First-principles data

a Pourbaix diagram (r²SCAN+rVV10, with tabulated energies of ions and oxides) run on SrBiO₂Cl (No. 65), pH: 7 finished: energy above the Pourbaix hull at pH = 7 and E = 0.7 V = 0.26 eV/atom, atomic fraction lost to dissolution or gas evolution at pH 7 and 0.7 V (excluding O and H) = 56 %, volume ratio of oxygen-containing solid products to the parent phase at pH 7 and 0.7 V = 0.5